First-principles data

lanthanum ruthenium germanide (LaRuGe$_{3}$) (space group I4mm), V$_{\mathrm{Ge}}^{0}$ (5-fold site), 25-atom supercell, referenced to the pure elements; HSE (remark: doubtful: it includes the strain energy of another functional's geometry); defect formation enthalpy ΔH$_{f}$: 2.28 eV
inverse spinel CuGa$_{2}$O$_{4}$ (space group Imma); r²SCAN+D4; computed max. energy gap near E$_{F}$: 0.785 eV; computed electronic gap between occupied and empty levels: 0.785 eV; vs observed: CuGa2O4 (amorphous): optical gap = 3.59 eV (film, as-deposited by RF sputtering, not crystallized, Tauc plot)
B$_{3}$N$_{2}$Zr$_{6}$ (space group C2/m); revTPSS (remark: doubtful: it includes the strain energy of another functional's geometry); E$_{form}$: -1.02 eV per atom
Sc2HfS4 (space group Cmmm), neutral S vacancy (4-fold site), 28-atom cell; v2-sregTM; DOS near E$_{F}$ (about ±0.4 eV): 0.439 states/eV per atom
Ta2Cr (space group I4/mmm); MACE-MPA-0 (machine-learned potential) (remark: without LO-TO splitting); ω$_{max}$(Γ): 232 cm^-1
intermetallic Ti$_{3}$AgCu$_{4}$ (space group Pmm2); HSE12s; DOS near E$_{F}$ (about ±0.4 eV): 0.582 states/eV per atom
Mo$_{3}$S$_{7}$SeTa (space group P3m1); BEEF-vdW; DOS near E$_{F}$ (about ±0.4 eV): 0.198 states/eV per atom
BiGaGe$_{3}$Te$_{6}$ (space group Cm); r²SCAN+rVV10; a: 7.184 angstrom; cell length b: 4.148 angstrom; length of lattice vector c: 21.28 angstrom
scandium germanide (ScGe$_{2}$) (space group Cmcm); r²SCAN+SOC; computed energy gap: 0.00 eV; vs observed: band gap = 0 eV (a metal, no gap)
Sc2S3 (space group Fddd), (001) surface, 21.8 Å film; MS0; computed lowest direct bandgap: 1.856 eV; vs observed: bulk Sc2S3 (Fddd): band gap = 2.53 eV (powder, diffuse reflection spectroscopy)
intermetallic CsHg (space group P$\bar{1}$), Al$_{\mathrm{Hg}}$ (7-fold site), on 1 of 16 sublattice sites; HSE; energy of substitution: 1.16 eV
intermetallic Y$_{3}$CuAl$_{5}$ (space group P$\bar{6}$2m); vdW-DF3-opt1; DOS near E$_{F}$ (about ±0.2 eV): 0.428 states/eV per atom
ZrNb4Mn5 (space group P4/mmm), (110) surface, 4.3 Å film; DFT-LDA (remark: doubtful: it includes the strain energy of another functional's geometry); γ$_{surf}$: 2.81 J m⁻²
CaZnO2 (space group Pnma), (001) surface, 16.0 Å film; HSE; γ$_{surf}$: 1.15 J m⁻²
HP3-S$_{2}$Si, Li$_{\mathrm{Si}}$, on 1 of 8 sublattice sites; r²SCAN0 (remark: doubtful); computed max. energy gap near E$_{F}$: 2.745 eV
Ge$_{4}$Hf$_{4}$NiPdPt$_{2}$ (space group Cm); BLYP (remark: doubtful: it includes the strain energy of another functional's geometry); E$_{form}$: -0.75 eV per atom
intermetallic ZrTiCu, slab cut parallel to the (110) plane, approximately 9 Å thick, with Ag on the outermost Cu sites; r²SCAN (remark: doubtful); work function: 3.96 eV
Zn4SSe2Te (space group Amm2), neutral Zn vacancy (next to 2 S and 2 Se), 32-atom cell; HSE; computed max. energy gap near E$_{F}$: 2.050 eV; computed electronic gap between occupied and empty levels: 0.000 eV
MgFeRh4Al2 (space group P4/mmm); PBEsol+DMFT; largest screened d-shell local moment in the paramagnetic phase: 2.998 Bohr magnetons; maximum short-time (τ = 0) d-shell moment: 3.131 Bohr magnetons
AgAs$_{2}$CuGa$_{4}$Te$_{4}$ (space group C222); vdW-DF2; cell volume per atom: 31.4 Å3/atom
ordered Mg$_{0.5}$Zn$_{0.5}$Se (space group Cm), O$_{\mathrm{i}}^{0}$, 24-atom supercell, referenced to the pure elements; AM05 (remark: doubtful: it includes the strain energy of another functional's geometry); defect formation enthalpy ΔH$_{f}$: -0.79 eV
Ge2Si (space group P31m), Mn substituting for Si, 1 in 12; GGA-PBEsol; computed electronic gap between occupied and empty levels: 0.000 eV
Pb$_{6}$S$_{2}$SeTe$_{3}$ (space group Pmmm); r²SCAN+rVV10 (remark: doubtful: the cell and its end members may not have kept one structure); enthalpy of mixing ΔH$_{mix}$ from the Pmmm end members Pb$_{2}$TeSe and Pb$_{2}$TeS: 7.39 meV per atom
Hf2Zr3Rh3 (space group Immm), (100) surface, 8.5 Å film; r²SCAN; average nearest-neighbor distance ⟨d$_{NN}$⟩: 2.628 angstrom; slab thickness d between the centres of the outermost atoms: 6.872 angstrom; min. internuclear distance: 2.503 angstrom